First-principles data

Q: What does PBEsol give for a 2D sheet of ordered W$_{0.5}$Mo$_{0.5}$Se$_{1.5}$Te$_{0.5}$ (-0.75% uniaxial strain along the shortest lattice vector)?
A: The lattice parameter along the a axis is 3.296 Å, the cell parameter along the b axis is 5.754 Å, the average nearest-neighbor distance ⟨d$_{NN}$⟩ is 2.548 Å, the thickness excluding van der Waals radii is 3.552 Å, the shortest Mo nearest-neighbour distance is 2.517 Å and the longest Mo–neighbour distance in the first coordination sphere is 2.687 Å.

Q: What does LDA give for SrAgAs in P6$_{3}$/mmc (uniaxial ε_[1$\bar{1}$00] = +2.4%, ε$_{⊥}$ = 0)?
A: The average nearest-neighbor distance ⟨d$_{NN}$⟩ is 2.820 Å, the shortest As nearest-neighbour distance is 2.588 Å and the longest As–neighbour distance in the first coordination sphere is 2.606 Å.

Q: What does GFN1-xTB (tight binding) give for Ge$_{4}$Si$_{3}$ in R3m (-1.2% (0001) biaxial strain)?
A: The calculated minimum direct energy gap is 0.899 eV.

Task: estimate the PBEsol result for Ta6AsP5 in P-62m (+1% uniaxial strain along [0001]).
Answer: calculated electronic band gap 0.00 eV

Task: estimate the PBEsol result for ZrSiC$_{2}$ in R3m.
Answer: lattice parameter along the a axis 3.291 Å, cell parameter along the c axis 67.27 Å, D$_{calc}$ 4.527 g/cc, average nearest-neighbor distance ⟨d$_{NN}$⟩ 1.979 Å, shortest Zr nearest-neighbour distance 2.096 Å and longest Zr–neighbour distance in the first coordination sphere 2.243 Å

Q: What does EAM (force field) give for B2 cobalt monoaluminide (uniaxial ε_[111] = +4.5%, ε$_{⊥}$ = 0)?
A: The lowest Γ-point phonon frequency excluding acoustic modes (imaginary reported as negative) is 289.0 1/cm.

Q: What does r2SCAN give for ZrSnGe$_{4}$Si$_{2}$O$_{16}$ in Cm?
A: The calculated minimum direct energy gap is 2.852 eV.

Task: estimate the PET-MAD-S 1.6 (machine-learned potential) result for Li$_{2}$VNbO$_{6}$ in R3.
Answer: atomic volume 10.0 Å3/atom

Task: estimate the r2SCAN result for nickel diantimonide (NiSb$_{2}$) in Pnnm (+0.8% (010) biaxial strain).
Answer: calculated electronic band gap 0.00 eV

Task: estimate the PET-MAD-S 1.6 (machine-learned potential) result for HgZnGaAs$_{2}$ in P2/m.
Answer: formation enthalpy 0.12 eV per atom

Q: What does LDA+SOC give for ordered InP$_{0.5}$Sb$_{0.5}$ in C222?
A: The average DOS within approximately ±0.2 eV of the Fermi level is 0.440 states/eV per atom and the mean Fermi speed is 8.497 10⁵ m/s.

Task: estimate the GW (G0W0@PBEsol) result for ScGaAlN3 in Imm2 (+2% biaxial strain in the (001) plane).
Answer: calculated electronic band gap 3.06 eV

Task: estimate the HSEsol result for ordered Sc$_{0.75}$In$_{0.25}$N in Cmmm (-1% axial strain in the [001] direction).
Answer: calculated electronic band gap 1.79 eV

Task: estimate the r2SCAN+D4 result for Hg5Se4Te in I-4m2.
Answer: atomic volume 30.3 Å3/atom

Q: What does PBE give for B2 caesium iodide?
A: The atomic volume is 51.7 Å3/atom.
Measurements on it find a volume of 47.62 Å³/atom (diffraction).

Q: What does PBEsol give for YScGa$_{2}$N$_{4}$ in R$\bar{3}$m?
A: The C$_{13}$ is 102.3 GPa, the C$_{33}$ is 385.5 GPa, the C$_{44}$ is 70.29 GPa, the Poisson's ratio ν$_{H}$ in the Hill approximation is 0.337, the polycrystalline longitudinal elastic wave velocity v$_{l}$ is 6.951 km s⁻¹ and the polycrystalline transverse sound velocity is 3.444 km s⁻¹.